Computed values

crystal, symmetry, system, theory, remark, result, measured
hexagonal Ti4AgC3, P63/mmc, "substitutional B impurity at the C site (site 2 of 2), doped with 16.7% boron", DFT (r2SCAN), -, cell parameter a 3.083 Å; unit-cell parameter c 24.05 Å; average of the 6 shortest interatomic distances from the doping site 2.210 Å; volumetric strain based on volume per atom 1.436 %, -
Ta2Pd9Au, P4/mmm, -, DFT (r2SCAN), -, cell parameter a 3.948 Å; unit-cell parameter c 11.87 Å, -
ReSTe, P-1, "sheet, 3 layers", TASK, -, ionization potential (IP) 5.01 eV, -
Sn6TeS8, Cm, -, r2SCAN+rVV10, -, ρ_calc 5.009 g/cm³; mean nearest-neighbor separation 2.647 Å; cell parameter a 6.759 Å; unit-cell parameter b 11.72 Å; unit-cell parameter c 9.455 Å; angle β between the conventional lattice vectors a and c 103.9 °, -
SnBGe10, P1, far pair, DFT (r2SCAN), doubtful, pair binding energy (negative = bound) 0.090 eV, -
monoclinic FePd3Au, C2/c, "(001) surface, 6.7 Å slab", hybrid DFT (HSE06), -, magnetization M 0.81 μB per atom, -
In3GaSe3S, -, "neutral Se-on-S antisite in a sheet, 32-atom cell", HISS, doubtful, ionization potential (IP) 6.78 eV, -
In4Al4As5Sb3, Cm, -, OFR2, -, ΔEf -0.31 eV per atom, -
hexagonal Ti4N2PSb, P-6m2, "substitutional C impurity at the P site, 1/4 substitution", hybrid DFT (HSE06), doubtful: it includes the strain energy of another functional's geometry, substitution energy 2.45 eV, -
cubic Fe2Al3Si, Fd-3m, "substitutional Ge impurity at the Si site, 1/4 substitution", PET-OMat-S (machine-learned potential), -, substitution energy 0.99 eV, -
orthorhombic InGaPAs, Pmm2, "(100) surface, 10.1 Å slab", LAK, -, ionization potential (IP) 5.27 eV, -
D4-ordered silver antimony telluride, -, "(110) surface, 15.0 Å slab", DFT (r2SCAN), "doubtful: the k-mesh, or the interpolation on it, may be too coarse", electron work function 4.32 eV, -
orthorhombic silver indium selenide, -, "(100) surface, 7.3 Å slab", rMS-RPBEl, -, ionization potential (IP) 5.60 eV, -
orthorhombic Mg2Cd3S5, Imm2, "(010) surface, 10.2 Å slab", DFT (r2SCAN), -, EA 3.70 eV, -
YSeF, P63/mmc, -, DFT (PBEsol), -, cell volume per atom 17.8 Å3/atom, YSeF (Pnma): volume = 21.28 Å³/atom (diffraction)
tetragonal MoRh, P4/mmm, "(110) surface, 5.8 Å slab", MS0, -, electronic DOS in a window of about ±0.2 eV centered on the Fermi energy 1.102 states/eV per atom, -
rock-salt InSe, Fm-3m, -, optB88-vdW, -, bulk modulus B0 51 GPa, "bulk modulus = 51.2 GPa (rock-salt, high-pressure phase, extrapolated to zero pressure, powder XRD)"
tetragonal K4AgCl5, I4, "(100) surface, 19.1 Å slab", PET-MAD-S 1.6 (machine-learned potential), -, surface energy per unit area 0.21 J m⁻², -
orthorhombic HgZnTe2, Pna21, "neutral Hg-site vacancy, 32-atom supercell, elemental reference states", PET-MAD-S 1.6 (machine-learned potential), -, ΔEf 1.61 eV, -
cubic In3Ga, Pm-3m, -, DFT-LDA, -, electronic DOS in a window of about ±0.4 eV centered on the Fermi energy 0.475 states/eV per atom, -
monoclinic Mg3ZnO4, C2/c, "neutral Mg-site vacancy (site 1 of 2), 32-atom supercell, elemental reference states", hybrid DFT (HSE06), doubtful: it includes the strain energy of another functional's geometry, ΔEf 9.77 eV, -
tetragonal NiCu2In, P4/mmm, -, MS-B86bl, -, electronic DOS in a window of about ±0.4 eV centered on the Fermi energy 0.443 states/eV per atom, -
chalcopyrite-type CuPN2, -, "substitutional Mo impurity at the P site, doped with 6.25% molybdenum", SOGGA11-X, -, computed maximum bandgap in the neighbourhood of the Fermi energy 3.836 eV; computed occupied-unoccupied gap 3.836 eV; M_tot per cell 1 Bohr magnetons, -
Ti3InAl2, P4/mmm, "Nb substituting for Ti (next to 8 Al and 4 Ti), 1 in 12", PET-OMAD-S (machine-learned potential), -, substitution energy 0.19 eV, -